Simulation summary

PBEsol predicts that tetragonal Rb2KScF6 has an E_form of -3.31 eV/atom.

PBE predicts that RbO4Cl [F-43m] (with the lattice vectors of CsO4Cl) has a nearest-neighbor distance averaged over all atoms of 1.792 angstrom and a mean distance d_avg of the 12 nearest atoms from the Rb site of 3.412 angstrom.

r2SCAN predicts that H4MnO2Br2 [C2/m] (uniaxial strain ε = +1% along [010]) (remark: not the ground state; doubtful) has an electron effective mass of 1.87 m₀.

PBE gives K3VO4 [I-42m] (pressurized to 4 GPa) a cell volume per atom of 19.0 Å3/atom. When K3VO4 (I-42m) at ambient pressure is measured, the volume is 17.82 Å³/atom (diffraction).